Simulation summary

Cd₂Mg₂S₃Se [P1]
functional: r2SCAN
mean distance from S to its 4 nearest neighbours: 2.528 Å

GaHf₂Sb₃ [P-4m2], at 6 GPa
functional: r2SCAN
lowest optical phonon at the zone centre (negative if imaginary): 83.51 cm⁻¹

Ta5ZrC3 [P3m1]
functional: PBEsol
formation energy: -0.64 eV/atom

HgPbS₂ [Cm]
functional: r2SCAN
hole mass (harmonic mean over directions): 0.491 m_e

Ta6Te3S [Amm2], -3% uniaxial strain along [010]
functional: HSE06+D3(BJ)
calculated band gap: 0.00 eV

tetragonal CuO₂Sr
functional: PBEsol
remark: without LO-TO splitting
highest zone-center phonon frequency: 519 cm-1
expt.: CuO2Sr (Cmcm): highest zone-centre phonon 580 cm⁻¹ (single crystal, polarized far-infrared reflectivity fit)

MgZr4Ag [P4/mmm], on the lattice of MgZr4Cu
functional: r²SCAN+SOC
calculated band gap: 0.00 eV

Ga₂Se₂Zn [R-3m]
functional: r2SCAN
remark: without LO-TO splitting
highest zone-center phonon frequency: 308 cm-1

Cu₂HgS₄Ti [I-42m]
functional: PBE0
calculated smallest direct gap: 2.183 eV

Ag₂CdGeS₂SeTe [P1]
functional: HSE06
calculated band gap: 1.07 eV

ditantalum pentoxide [Pmmn], -2% uniaxial strain along [001]
functional: PET-MAD-S 1.6 (machine-learned potential)
volume: 13.6 Å³/atom
expt.: unstrained Ta2O5 (Pmmm): volume 12.73 Å³/atom (diffraction)

B20 cobalt monogermanide [P2₁3]
functional: rMGGAC
calculated band gap: 0.00 eV
expt.: band gap 0 eV (metallic, no gap)

AgAlMo₂Ru₄ [R-3m]
functional: MACE-MPA-0 (machine-learned potential)
formation energy: 0.02 eV/atom

LiC2S2 [C2/m]
functional: optB88-vdW
volume: 18.1 Å³/atom

Li₂Na₂O₄Sn [C2/m]
functional: PBEsol
bulk modulus: 70 GPa

MnN₂Sn [I-42d]
functional: r2SCAN
remark: not the ground state
volume: 14.3 Å³/atom

AlMnSi [I4/mmm]
functional: PET-OMat-S (machine-learned potential)
bulk modulus: 127 GPa

InAlB2As4 [Pmm2]
functional: HSE06
remark: doubtful: it includes the strain energy of another functional's geometry
formation energy: -0.01 eV/atom

YScAlN3 [P3m1]
functional: HSE06
calculated smallest direct gap: 2.531 eV

Pt₂W [Immm], at 12 GPa
functional: r2SCAN
lowest optical phonon at the zone centre (negative if imaginary): 118.7 cm⁻¹

VZrCrRu [P4mm]
functional: RPA@PBEsol
remark: doubtful: it includes the strain energy of another functional's geometry
formation energy: -0.18 eV/atom

gold monosulfide [C2/m], -2.25% biaxial strain in the (100) plane
functional: LDA
remark: doubtful: it relaxed to a cell whose proportions differ from the given one's by over 8%
energy relative to the unstrained cell: 4.699 meV/atom
mean in-plane stress, positive in tension: -1.874 GPa

AgBeCuGeTe₄ [I-4]
functional: r²SCAN+SOC
formation energy: -0.15 eV/atom

rock-salt SrO [Fm-3m], +3.6% shear strain between [001] and [110]
functional: PET-OMAD-S (machine-learned potential)
lowest optical phonon at the zone centre (negative if imaginary): 194.3 cm⁻¹

Br₆CdSn [R-3]
functional: BEEF-vdW
volume: 32.5 Å³/atom

GeNiSn [F-43m]
functional: HSE06
remark: doubtful
density of states within about 0.4 eV of the Fermi level: 0.269 states/eV per atom

LaPd₄Zn [Cmmm], -1.5% biaxial strain in the (100) plane
functional: r2SCAN
longest distance from Zn to its first shell of neighbours: 2.607 Å
strain normal to the (100) plane: 1.586 %

titanium(III) nitride [P-6m2]
functional: r²SCAN+SOC
density of states within about 0.2 eV of the Fermi level: 0.457 states/eV per atom
largest spin moment on one atom: 0.613 μB
largest orbital moment on one atom, in size: 0.009 μB

Ti₃Zn [P6₃/mmc]
functional: PBEsol
formation energy: -0.10 eV/atom

L10 FeNi [P4/mmm]
functional: HSE06
remark: doubtful: it relaxed to a cell whose proportions differ from the given one's by over 8%
volume: 11.9 Å³/atom
expt.: volume 11.49 Å³/atom (diffraction)

Al₃AsSb₂ [P3m1]
functional: LDA
mean electron effective mass: 0.09 m_e

In₃NbTe₂ [I4/mmm]
functional: MACE-MPA-0 (machine-learned potential)
remark: doubtful: it relaxed to a cell whose proportions differ from the given one's by over 8%
formation energy: 0.13 eV/atom